Computed values

Crystal, Space group, System, Theory, Remark, Result, experiment
TaAg, P4/nmm, -, optB88-vdW, -, density of states N(E) averaged over approximately E_F ± 0.2 eV 0.783 states/eV per atom; average electron speed at the Fermi level 4.296 10⁵ m/s, -
Mn4SiGe3, R3, -1.5% biaxial strain in the (11-20) plane, PBE, -, cell volume per atom 12.8 Å^3/atom, -
ZnGeN2, R3m, -, PW91, -, shear modulus (VRH average) 66.56 GPa; modulus of elasticity (Hill average) 173.4 GPa; C11 255.1 GPa; C12 114.9 GPa; C13 72.44 GPa; C33 288.8 GPa, -
matlockite-type CaFI, -, -, PBEsol, without LO-TO splitting, top zone-centre optical mode 330 cm⁻¹, -
SnO, Fm-3m, -, r2SCAN, -, shear modulus (VRH average) 25.06 GPa; modulus of elasticity (Hill average) 69.72 GPa; C11 138.3 GPa; C12 86.97 GPa; C13 94.70 GPa; C33 130.2 GPa, -
NbTaLi2O6, C2, -, PBEsol, -, relative energy E_rel (reference: C2/m ordering) 0.620 meV per atom, -
PbMgCa2Ge2, P-4m2, -, MACE-MPA-0 (machine-learned potential), without LO-TO splitting, top zone-centre optical mode 228 cm⁻¹, -
W4HfCN4, R3m, -, PBEsol, doubtful, c 37.29 Å, -
GaIn3As2Sb2, R3m, -, PET-OMat-S (machine-learned potential), -, formation energy from the elements -0.16 eV per atom, -
InGaS2, P63mc, -, PBE+D3(BJ), without LO-TO splitting, top zone-centre optical mode 329 cm⁻¹, -
GeSi5C5Sn, P3m1, under biaxial strain of -0.5% in the (0001) plane, GFN1-xTB (tight binding), -, cell volume per atom 12.9 Å^3/atom, -
WN, P63mc, -, rVV10, -, cell volume per atom 12.1 Å^3/atom, WN (P-6m2): volume = 10.23 Å³/atom (diffraction)